Computed values

cubic CrN | r²SCAN | cell volume per atom: 9 Å^3/atom; vs expt.: volume 8.92 Å³/atom (diffraction)